Within PBEsol, X2-Y2SiO5 in C2/c (-2% biaxial strain in the (001) plane) is found to have a calculated Eg (direct) of 4.936 eV. Measurements on unstrained Y2SiO5 (C2/c) find an optical gap of 6.69 eV (8 K). Within DD-PBE0, C10H18Br2N4S2Sn in P-1 (at 2 GPa) is found to have a calculated band gap Eg of 5.5 eV. Within MACE-MPA-0 (machine-learned potential), Ni3Pt2Fe2 in Cmmm is found to have a min. optical phonon freq. at Γ (imag. as negative) of -64.96 cm⁻¹. Within optB88-vdW, MgIn2GaSn2 in Ibam (remark: doubtful: it includes the strain energy of another functional's geometry) is found to have an E_f of 0.0 eV/atom.